First-principles data

ScB12 (space group Fm-3m), (001) surface, 7.4 Å film by optB88-vdW => calculated VBM–CBM gap 0.00 eV; vs measured: bulk ScB12 (phase not stated): band gap 0 eV (a metal, no gap)
In2Ga3P2As3 (space group Cm), neutral Ga vacancy (next to 2 As and 2 P), 30-atom cell, from the pure elements by DFT-PBEsol (remark: doubtful) => energy of formation 3.50 eV
CoPd (space group R-3m), (10-10) surface, 5.4 Å film by DFT-PBE => net spin moment 1.12 μB/atom
WTaC (space group P3m1), (11-20) slab, 7.7-Å-thick slab by DFT-PBE => density of states N(E) averaged over approximately E_F ± 0.2 eV 0.698 states/eV per atom
alpha-quartz SiO2 (space group P3221), (0001) surface, 5.5 Å film by HSE06@PBE => E_vac − E_CBM 4.33 eV; vs measured: SiO2 (amorphous): electron affinity 0.9 eV (298 K)
BAlN2 (space group Pmn2_1) by HSE06@PBE => calculated E_g^dir 5.995 eV
alpha-titanium (space group P6_3/mmc), (0001) slab, 9.3-Å-thick slab by RPBE => E_vac − E_F 4.33 eV; vs measured: work function 4.45 eV ((0001) face)
tungsten (space group Im-3m), (111) slab, 3.6-Å-thick slab by LDA (VWN) => density of states N(E) averaged over approximately E_F ± 0.2 eV 1.793 states/eV per atom
hcp magnesium, (0001) slab, 7.7-Å-thick slab by PET-OMat-S (machine-learned potential) => γ_surf 0.54 J m-2; vs measured: Mg (P63/mmc): mean surface energy 0.79 J/m²
beryllium chloride (space group P-3m1), isolated sheet, 2-layer slab by r²SCAN+D3(BJ) => E_vac − E_VBM 7.98 eV
lead tetrafluoride (space group I4/mmm), isolated sheet, 1 monolayer by r²SCAN+D3(BJ) => E_vac − E_VBM 11.09 eV
hafnon (hafnium silicate), (110) slab, 9.3-Å-thick slab by PW91 => E_vac − E_CBM 3.43 eV
Zn3Hg2S5 (space group R3m) by HSEsol => calculated E_g^dir 1.254 eV
Pt2ZnAg (space group P4/mmm), neutral Pt vacancy, 32-atom cell by DFT-PBEsol => average outward displacement of the defect's nearest neighbors -0.036 Å, maximum change in position of a host atom 0.163 Å
zinc-blende iron mononitride, (110) slab, 6.0-Å-thick slab by DFT-PBE (remark: doubtful) => avg. NN distance r_NN 1.785 Å, geometric slab thickness excluding atomic radii 4.602 Å, shortest interatomic contact 1.753 Å
PbNaKPN (space group Pmm2) by PET-MAD-S 1.6 (machine-learned potential) => V/N 26.2 Å^3/atom